Calculated properties

When RbGd2CuS4 [Cmcm] is calculated with r²SCAN+rVV10, the highest magnetic moment on any atom is 6.95 Bohr magnetons, the μ_0M is 0.00 T and the energetic preference for ferromagnetism over the lowest-lying alternative ordering is -4 meV per magnetic atom.

When HoCo3B2 [P6/mmm] is calculated with DFT-r2SCAN (remark: 4f moments left out), the highest magnetic moment on any atom is 0.60 Bohr magnetons, the μ_0M is 0.00 T, the magnitude of the spin polarization at the Fermi level is 0.0 % and the energetic preference for ferromagnetism over the lowest-lying alternative ordering is -15 meV per magnetic atom. In experiments on it, the saturation moment per atom is 1.627 μB (magnetization at 4.2 K up to 7 T). In experiments on HoCo3B2 (phase not stated), the ordered moment is 5.08 μB (for Ho, 4.5 K, neutron diffraction).